Li4P2O7 [P-1] / HSE06 / calculated band gap: 7.69 eV
tetragonal Cl4 Li2 Sr1 [I-4] / HSE06 / calculated band gap: 6.73 eV
monoclinic Ge1 K2 O1 S2 [P2_1/c] / HSE06 / calculated band gap: 3.80 eV
Chevrel-phase NaMo6Se8 / r2SCAN / calculated band gap: 0.00 eV
monoclinic Ba1 P2 Si1 [C2/c] / HSE06 / calculated band gap: 1.41 eV
rhombohedral Al1 P1 S1 Zn1 [R3m] / HSE06 / calculated band gap: 3.00 eV
In3GaO6 [Ia-3] / GW (G₀W₀@HSE06) / calculated band gap: 3.55 eV
cubic ordered Hg0.75Zn0.25S [P-43m] / evGW0 / calculated band gap: 1.02 eV
triclinic Ba4 Bi2 O9 [P-1] / HSE06 / calculated band gap: 2.24 eV
trigonal Hg1 O6 Pd1 Te1 [P-31c] / r²SCAN+rVV10 / calculated band gap: 1.72 eV
hexagonal Mn3 Sb1 [P6_3/mmc] / r2SCAN / calculated band gap: 0.00 eV
orthorhombic Cs2 Li1 O4 V1 [Cmc2_1] / HSE06 / calculated band gap: 5.63 eV [expt.: optical gap = 3.7 eV (at an unstated temperature, by diffuse reflectance, on a polycrystalline sample)]